Calculated properties

TiSi2C3 [P3m1] | PET-OMat-S (machine-learned potential) | Hill-averaged shear modulus GH 74.27 GPa | VRH Young's modulus 196.3 GPa | C11 367.1 GPa | C12 97.16 GPa | C13 82.97 GPa | C33 392.5 GPa
orthorhombic perovskite barium titanate, -4.5% biaxial strain parallel to (010) | GW (G0W0 from PBE) | calculated Eg (direct) 4.177 eV [measured: unstrained BaTiO3 (tetragonal, P4mm): smallest direct gap 3.05 eV (single crystal, 298 K, from k^2 extrapolation, optical absorption edge)]
BaSrTi2O6 [Pmm2], +2.4% uniaxial strain along [001] | DFT (LDA) (remark: doubtful) | hole effective mass mh* harmonically averaged over directions 1.226 m0
MgZnIn4O8 [F-43m, cubic] | DFT (PBE) (remark: doubtful: it includes the strain energy of another functional's geometry) | heat of formation -1.7 eV per atom
Cs3LuBr6 [Fm-3m, cubic], pressurized to 0.5 GPa | DFT (r2SCAN) | calculated Eg (direct) 4.831 eV
Mn2ZnAl [P4/mmm], +1.6% uniaxial strain along [001], other dimensions held | PET-OMat-S (machine-learned potential) | strain energy per atom 1.547 meV atom⁻¹ | uniaxial stress σ (positive in tension) 2.188 GPa
Pt2Pd2GeSi3 [Pm, monoclinic] | PW91 | density of states within about 0.2 eV of the Fermi energy 0.262 states/eV per atom
WSeTe [P-3m1, trigonal], P-3m1 ordering, 10% unlike pairs | PET-OMat-S+D3(BJ) (machine-learned potential) | volume 22 Å³/atom
SnSi3O8 [Cmmm, orthorhombic] | DFT (PBE) (remark: doubtful: it includes the strain energy of another functional's geometry) | heat of formation -2.3 eV per atom
yavapaiite-type BaMoP2O8, +1% uniaxial strain parallel to [001] | DFT (LDA) | maximum spin magnetic moment on a single atom 1.548 μ_B [measured: BaMoP2O8 (C2/m): ordered moment 1.42 μB (for Mo, with a calculated covalent form factor, at 1.5 K, by neutron diffraction, on a powder)]
AlBNAs [P-6m2], on the lattice of AlBNP | rVV10 | wavenumber of the lowest-lying optical phonon at the Brillouin zone centre (negative if imaginary) -181.6 cm-1
Sc3YIn2Ga3N9 [P31m, trigonal], -3% uniaxial strain parallel to [1-100] | DFT (PBEsol) | a 5.403 Å | lattice parameter c 7.751 Å | crystal density 6.540 g/cc | mean NN distance 2.146 Å | shortest Ga–X distance (X in the first shell) 2.042 Å | first-shell Ga bond distance (max.) 2.411 Å
LuPb2NbO6 [P4/mmm] | CHGNet 0.3.0 (machine-learned potential) (remark: without LO-TO splitting) | highest Γ-point phonon frequency 720 cm-1
Ta2WGe6 [C222, orthorhombic], fixed V2WGe6 cell | DFT (LDA) | calculated bandgap energy 0.0 eV
TiSi (titanium monosilicide) [Cmmm, orthorhombic], -4.5% biaxial strain parallel to (001) | DFT (PBEsol) | volume 13 Å³/atom
CV2 [P-3m1, trigonal], +1.5% biaxial strain parallel to (0001) | DFT (r2SCAN) | calculated bandgap energy 0.0 eV [measured: unstrained VC0.5 (alloy, orthorhombic, Pbcn): band gap 0 eV (a metal, no gap)]
Cd5S4Se [Imm2] | DFT (PBEsol) | first-shell Se bond distance (max.) 2.627 Å
TiMoN2 [P-3m1, trigonal], pressurized to 5 GPa | DFT (PBEsol) | (V − V0)/V0 -1.453 %
Mg5STe4 [R3m, rhombohedral] | DFT (LDA) | volume 31 Å³/atom
rock-salt niobium carbide [Fm-3m, cubic] | DFT (LDA) | density of states within about 0.2 eV of the Fermi energy 0.362 states/eV per atom | avg. Fermi velocity vF 8.135 10⁵ m/s
PbZn3Se2Te2 [Cm, monoclinic], +2.4% biaxial strain parallel to (010) | DFT (PBEsol) | a 15.86 Å | unit-cell edge length b 4.099 Å | lattice parameter c 7.407 Å | crystal density 5.949 g/cc | mean NN distance 2.570 Å | shortest Se–X distance (X in the first shell) 2.447 Å
SrSiSb [R3, rhombohedral], pressurized to 0.5 GPa | DFT (PBEsol) | (V − V0)/V0 -1.163 %
YGaN2 [R-3m, rhombohedral] | DFT (PBE) | calculated Eg (direct) 1.680 eV
GeSi3O8 [P3, trigonal], -2% biaxial strain parallel to (11-20) | PW91 | hole effective mass mh* harmonically averaged over directions 1.836 m0
Fe4Co [Fmmm, orthorhombic], under uniaxial strain of +3% in the [100] direction, other dimensions fixed | DFT (PBEsol) | mean NN distance 2.437 Å | shortest Co–X distance (X in the first shell) 2.433 Å | first-shell Co bond distance (max.) 2.443 Å
V2W3C2N3 [Pm, monoclinic] | AM05 | volume 10 Å³/atom
InGaSb2 [Pmc21] | DFT (PBE) | volume 33 Å³/atom
SiC (silicon carbide) [P-6m2, hexagonal] | DFT (r2SCAN) | volume 9 Å³/atom [measured: SiC (R3m): volume 10.35 Å³/atom (diffraction)]
GdYbAl2O6 [P-3m1, trigonal], pressurized to 10 GPa | hybrid DFT (HSE06) (remark: 4f moments left out) | maximum spin magnetic moment on a single atom 6.830 μ_B
Li2MnF5 [C2/c, monoclinic], +2% uniaxial strain parallel to [010] | DFT (PBEsol) (remark: not the ground state) | volume 11 Å³/atom [measured: unstrained Li2MnF5 (C2/c): volume 10.62 Å³/atom (diffraction)]
Y2ScGaN4 [R3m, rhombohedral] | MACE-MPA-0 (machine-learned potential) | C44 80.51 GPa
GaTe (gallium telluride) [Pm-3m, cubic] | DFT (PBE) | avg. Fermi velocity vF 8.528 10⁵ m/s